Computed values

Within EAM (force field), TiTa4Mo5 (P4/mmm) is found to have a volume of 16.6 Å³/atom. Pt4NiAl2Co3 (Amm2) was studied in PBEsol, where its volume equals 12.9 Å³/atom. Within PBEsol, Ni9Ga3BC2 (#164) is found to have a volume of 10.5 Å³/atom. Within PBEsol, PdNi2Ge2Si (#99) is found to have a volume of 13.7 Å³/atom. Within r²SCAN+D3(BJ), stannic oxide (#164) is found to have a volume of 13.3 Å³/atom. Experiment gives SnO2 (P42/mnm) a volume of 11.91 Å³/atom (diffraction). Within PET-MAD-S 1.6 (machine-learned potential), Mg3TiRh4 (#166) is found to have a volume of 14.5 Å³/atom. Within SevenNet-l3i5 (machine-learned potential), Sr3RhIn3Sn2 (#189) is found to have a volume of 28.4 Å³/atom. Sc4BiTe3 (#25) was studied in HSE06, where its volume equals 26.0 Å³/atom. 2H-tungsten telluride (#194) was studied in vdW-DF-C09, where its volume equals 24.8 Å³/atom. Sc4IrNi2 (#166) was studied in r2SCAN, where its volume equals 17.8 Å³/atom. MgCdHgS3 (Imm2) was studied in HSE06, where its volume equals 24.7 Å³/atom. Within r2SCAN, MoAs (P-6m2) is found to have a volume of 16.1 Å³/atom. Within PET-OMAD-S (machine-learned potential), CaCu4P2 (#136) is found to have a volume of 13.8 Å³/atom. NiSnSb2 (P3m1) was studied in SevenNet-0 (machine-learned potential) (remark: doubtful: it relaxed to a cell whose proportions differ from the given one's by over 8%), where its volume equals 28.7 Å³/atom. Within PBEsol, TiW2Al9 (#69) is found to have a volume of 15.0 Å³/atom. Within PBEsol, TaVCr4Mo2 (#115) is found to have a volume of 13.2 Å³/atom.